Computed values

Compound, Symmetry, System, Theory, Result, experiment
titanium nickelide, "Pmma, no. 51", at a pressure of 9 GPa, DFT (PBEsol), a-axis length 4.172 angstrom; cell parameter along the b axis 2.618 angstrom; unit-cell edge length c 4.518 angstrom; D_calc 7.171 g/cm^3; average nearest-neighbor distance ⟨dNN⟩ 2.499 angstrom, "TiNi (austenite, Pm-3m) at ambient pressure: density 6.45 g/cm³ (typical value for wire)"
LaNiSi (lanthanum nickel silicide), "I4₁md, no. 109", -, r2SCAN meta-GGA, a-axis length 4.188 angstrom; unit-cell edge length c 13.95 angstrom; D_calc 6.126 g/cm^3; average nearest-neighbor distance ⟨dNN⟩ 2.597 angstrom; shortest Si nearest-neighbour distance 2.364 angstrom; distance from silicon to the furthest atom in its first coordination sphere 2.376 angstrom, "a = 4.178, c = 14.066 Å (powder XRD)"
ordered NbAs₀.₅P₀.₅, "Pc, no. 7", +0.75% uniaxial deformation along [001], DFT (PBEsol), a-axis length 4.775 angstrom; cell parameter along the b axis 4.772 angstrom; unit-cell edge length c 6.250 angstrom; D_calc 7.377 g/cm^3; average nearest-neighbor distance ⟨dNN⟩ 2.550 angstrom; shortest P nearest-neighbour distance 2.544 angstrom, -
Cd2Mn3O8, C2/m, -1.5% biaxial strain in the (010) plane, DFT-LDA, a-axis length 10.46 angstrom; cell parameter along the b axis 5.795 angstrom; unit-cell edge length c 4.788 angstrom; D_calc 6.277 g/cm^3; average nearest-neighbor distance ⟨dNN⟩ 1.895 angstrom; shortest O nearest-neighbour distance 1.829 angstrom, "Cd2Mn3O8 (C2/m): a = 10.8, b = 5.8, c = 4.93 Å (powder X-ray diffraction, on the paper's own axes)"
ordered Sn₀.₂₅Si₀.₇₅, "P3m1, no. 156", at a pressure of 3 GPa, r2SCAN meta-GGA, a-axis length 3.951 angstrom; unit-cell edge length c 26.58 angstrom; D_calc 3.751 g/cm^3; average nearest-neighbor distance ⟨dNN⟩ 2.406 angstrom; shortest Sn nearest-neighbour distance 2.493 angstrom; distance from tin to the furthest atom in its first coordination sphere 2.684 angstrom, -
B4N3P, Pmm2, -, PBE+D3(BJ), a-axis length 2.671 angstrom; cell parameter along the b axis 6.677 angstrom; unit-cell edge length c 4.725 angstrom; D_calc 2.291 g/cm^3; average nearest-neighbor distance ⟨dNN⟩ 1.513 angstrom, -
TiVO₄ (titanium vanadium oxide), "P2₁/c, no. 14", (001) plane strained biaxially by -0.5%, r2SCAN meta-GGA, a-axis length 5.389 angstrom; cell parameter along the b axis 4.512 angstrom; unit-cell edge length c 5.429 angstrom; D_calc 4.476 g/cm^3; average nearest-neighbor distance ⟨dNN⟩ 1.912 angstrom; shortest O nearest-neighbour distance 1.890 angstrom, -
TiPtP₂F₂, "P3m1, no. 156", at a pressure of 1.5 GPa, rev-vdW-DF2, a-axis length 3.282 angstrom; unit-cell edge length c 10.38 angstrom; D_calc 5.882 g/cm^3; average nearest-neighbor distance ⟨dNN⟩ 2.284 angstrom; average distance from the Ti site to its 6 nearest neighbors 2.293 angstrom, -
lithium bismuthate, "R-3c, no. 167", at a pressure of 2.5 GPa, r2SCAN meta-GGA, a-axis length 5.339 angstrom; unit-cell edge length c 14.13 angstrom; D_calc 7.537 g/cm^3; average nearest-neighbor distance ⟨dNN⟩ 1.926 angstrom; shortest Li nearest-neighbour distance 1.885 angstrom; distance from lithium to the furthest atom in its first coordination sphere 1.885 angstrom, -
CoNiGeSi, "Pmn2₁, no. 31", -, DFT-LDA, a-axis length 3.200 angstrom; cell parameter along the b axis 5.209 angstrom; unit-cell edge length c 5.744 angstrom; D_calc 7.573 g/cm^3; average nearest-neighbor distance ⟨dNN⟩ 2.263 angstrom; shortest Ge nearest-neighbour distance 2.304 angstrom, -
TaPtSe4, P2/m, -, PBE+D3(BJ), a-axis length 5.747 angstrom; cell parameter along the b axis 3.628 angstrom; unit-cell edge length c 6.252 angstrom; D_calc 8.813 g/cm^3; average nearest-neighbor distance ⟨dNN⟩ 2.556 angstrom; β (conventional cell) 90.50 degrees, -
ordered Hf₀.₅Zr₀.₅Se₂, "R-3m, no. 166", -, DFT (PBEsol), a-axis length 4.947 angstrom; unit-cell edge length c 17.87 angstrom; D_calc 7.704 g/cm^3; average nearest-neighbor distance ⟨dNN⟩ 2.662 angstrom; d_min(Zr–any atom) 2.681 angstrom, -
TiWO₅ (titanium tungsten oxide), "Pmn2₁, no. 31", (001) plane strained biaxially by +1%, DFT (PBE), a-axis length 3.840 angstrom; cell parameter along the b axis 3.979 angstrom; unit-cell edge length c 12.55 angstrom; D_calc 5.397 g/cm^3; average nearest-neighbor distance ⟨dNN⟩ 1.804 angstrom; shortest W nearest-neighbour distance 1.753 angstrom, -
HfNb₅N₆ (hafnium niobium nitride), "C2/m, no. 12", -2.4% uniaxial deformation along [100], r2SCAN meta-GGA, a-axis length 15.73 angstrom; cell parameter along the b axis 3.135 angstrom; unit-cell edge length c 5.614 angstrom; D_calc 9.289 g/cm^3; average nearest-neighbor distance ⟨dNN⟩ 2.175 angstrom; shortest N nearest-neighbour distance 2.149 angstrom, -
GeSi₂C₂Sn, "P3m1, no. 156", -, DFT (PBEsol), a-axis length 3.489 angstrom; unit-cell edge length c 8.763 angstrom; D_calc 4.880 g/cm^3; average nearest-neighbor distance ⟨dNN⟩ 1.995 angstrom, -
NaLiNb₂O₆ (sodium lithium niobium oxide), "R3, no. 146", at a pressure of 1.5 GPa, DFT (PBEsol), a-axis length 5.310 angstrom; unit-cell edge length c 13.74 angstrom; D_calc 4.628 g/cm^3; average nearest-neighbor distance ⟨dNN⟩ 1.954 angstrom; shortest Nb nearest-neighbour distance 1.882 angstrom; distance from niobium to the furthest atom in its first coordination sphere 2.101 angstrom, -
Ga₂AlInAsBi₃, "Cm, no. 8", +1% uniaxial deformation along [010], DFT (PBEsol), a-axis length 14.74 angstrom; cell parameter along the b axis 4.450 angstrom; unit-cell edge length c 7.646 angstrom; D_calc 6.614 g/cm^3; average nearest-neighbor distance ⟨dNN⟩ 2.632 angstrom; shortest Al nearest-neighbour distance 2.578 angstrom, -
CuGeO₂, "P4/nmm, no. 129", -, rev-vdW-DF2, a-axis length 3.742 angstrom; unit-cell edge length c 7.670 angstrom; D_calc 5.201 g/cm^3; average nearest-neighbor distance ⟨dNN⟩ 1.968 angstrom, -
NaGeNO, "Pca2₁, no. 29", -, DFT (PBEsol), a-axis length 5.616 angstrom; cell parameter along the b axis 7.430 angstrom; unit-cell edge length c 5.050 angstrom; D_calc 3.960 g/cm^3; average nearest-neighbor distance ⟨dNN⟩ 1.912 angstrom; distance from germanium to the furthest atom in its first coordination sphere 1.874 angstrom, -
Sn₄S₂TeSe, "Pm, no. 6", (001) plane strained biaxially by +1.2%, rVV10, a-axis length 4.755 angstrom; cell parameter along the b axis 4.275 angstrom; unit-cell edge length c 11.62 angstrom; D_calc 5.240 g/cm^3; average nearest-neighbor distance ⟨dNN⟩ 2.749 angstrom; shortest S nearest-neighbour distance 2.672 angstrom, -
ZrNb₂MoN₄ (zirconium niobium molybdenum nitride), "P2/m, no. 10", +1.6% uniaxial deformation along [010], DFT (PBEsol), a-axis length 5.028 angstrom; cell parameter along the b axis 2.976 angstrom; unit-cell edge length c 5.783 angstrom; D_calc 8.232 g/cm^3; average nearest-neighbor distance ⟨dNN⟩ 2.202 angstrom; shortest N nearest-neighbour distance 2.173 angstrom, -
SrMgVO₄ (strontium magnesium vanadium oxide), "I4mm, no. 107", at a pressure of 10 GPa, DFT (PBE), a-axis length 3.685 angstrom; unit-cell edge length c 11.80 angstrom; D_calc 4.702 g/cm^3; average nearest-neighbor distance ⟨dNN⟩ 1.945 angstrom; shortest O nearest-neighbour distance 1.841 angstrom; distance from oxygen to the furthest atom in its first coordination sphere 1.999 angstrom, -
ScIn₄AlN₆ (scandium indium aluminum nitride), "Cm, no. 8", +2% uniaxial deformation along [100], DFT (PBE), a-axis length 13.04 angstrom; cell parameter along the b axis 3.468 angstrom; unit-cell edge length c 8.199 angstrom; D_calc 5.706 g/cm^3; average nearest-neighbor distance ⟨dNN⟩ 2.074 angstrom; shortest Al nearest-neighbour distance 1.934 angstrom, -
Sn₃CdO₄ (tin cadmium oxide), "C2/m, no. 12", (001) plane strained biaxially by +1.2%, rev-vdW-DF2, a-axis length 4.956 angstrom; cell parameter along the b axis 4.688 angstrom; unit-cell edge length c 23.09 angstrom; D_calc 6.603 g/cm^3; average nearest-neighbor distance ⟨dNN⟩ 2.201 angstrom; shortest Sn nearest-neighbour distance 2.156 angstrom, -